According to r2SCAN+rVV10, B2 lithium auride has a computed electronic band gap of 0.00 eV. According to DFT-r2SCAN, C16 Zr2Rh (-0.75% (001) biaxial strain) has a minimum optical phonon frequency ω_min at the Γ point (imaginary modes negative) of 91.42 cm^-1. According to LDA (VWN), TiAgGa2 [#225] has a computed electronic band gap of 0.00 eV. At the MACE-MPA-0 (machine-learned potential) level, TaCr5N6 [#187] (biaxially strained by +3% in the (0001) plane, cell otherwise fixed) shows a strain energy of 24.40 meV atom⁻¹ and an avg. in-plane stress (+ = tension) of 14.19 GPa. At the PET-OMAD-S (machine-learned potential) level, Li2BiNbO6 [R3] shows an atomic volume of 11.0 A^3/atom. According to r2SCAN+D3(BJ), TaSTe [#160] has an atomic volume of 23.0 A^3/atom. Experimentally, HfO2 (monoclinic, P21/c) has a smallest direct gap of 5.61 eV (powder, 300 K, diffuse reflectance). At the DFT (LDA) level, rutile hafnium dioxide [#136] shows a computed minimum direct band gap of 3.832 eV. According to DFT-r2SCAN, GeSi3O8 [#5] has a hole conductivity effective mass (directional harmonic mean) of 2.381 m0. At the DFT-PBE level, Sn2CdSeTe2 [#11] shows a formation enthalpy of -0.33 eV/atom. At the GW (G0W0 from PBE) level, ZrPCl [#156] (+0.8% (0001) biaxial strain) shows a computed electronic band gap of 2.41 eV. At the DFT-PBEsol level, LiBaP [#189] (+2.4% (0001) biaxial strain) shows a strain energy of 5.098 meV atom⁻¹ and an avg. in-plane stress (+ = tension) of 1.331 GPa. At the SevenNet-0 (machine-learned potential) level, MgGa2N2F2 [#216] shows an atomic volume of 12.7 A^3/atom. At the DFT-PBEsol level, ZnC2Se2 [#7] (lattice fixed to that of CdC2Se2) (remark: doubtful) shows an electronic DOS in a window of about ±0.2 eV centered on the Fermi energy of 0.025 states/eV per atom. At the DFT-PBE level, Zn2SeTe [P-4m2] (remark: doubtful) shows a direction-averaged optical dielectric constant of 8.603. According to DFT-PBEsol, Magnéli phase V5O9 has a total magnetic moment per atom of 0.50 μ_B/atom. At the r2SCAN+rVV10 level, InGa3S4 [#156] (+1% (0001) biaxial strain) shows a hole conductivity effective mass (directional harmonic mean) of 0.433 m0, a strain energy of 1.808 meV atom⁻¹ and an avg. in-plane stress (+ = tension) of 1.376 GPa. At the DFT-PBE level, a freestanding sheet of InGaTe2 shows a formation enthalpy of -0.34 eV/atom. According to PW91, ZrTi3O8 [Cm] (+1% uniaxial strain along [100]) has an atomic volume of 12.5 A^3/atom. At the EAM (force field) level, L10 NiFe [P4/mmm] (+1.5% uniaxial strain along [001]) (remark: without LO-TO splitting) shows a highest Γ-point phonon frequency of 493 cm^-1. According to r2SCAN+rVV10, TeCrO6 [#38] has an electronic DOS in a window of about ±0.2 eV centered on the Fermi energy of 0.120 states/eV per atom. At the DFT-PBEsol level, a sheet of ZrPtS4 (+1% uniaxial strain in its plane, at right angles to a shortest lattice vector) shows a strain energy of 0.479 meV atom⁻¹ and a uniaxial membrane stress (negative in compression) of 0.497 N/m. According to GFN1-xTB (tight binding), Ga4AlAs5 [#44] (-2.25% strain applied along the [100] axis) has a strain energy of 3.029 meV atom⁻¹ and a σ_uniaxial (tensile > 0) of -1.902 GPa. At the DFT-PBE level, CdMgZn2Se4 [#111] (+1.6% (110) biaxial strain) (remark: doubtful) shows a static relative permittivity of 10.4. According to DFT-PBEsol, TiSi6C7 [#160] (+1.5% [0001] uniaxial strain, lateral dimensions fixed) has a hole conductivity effective mass (directional harmonic mean) of 0.798 m0, a strain energy of 3.568 meV atom⁻¹ and a σ_uniaxial (tensile > 0) of 7.143 GPa.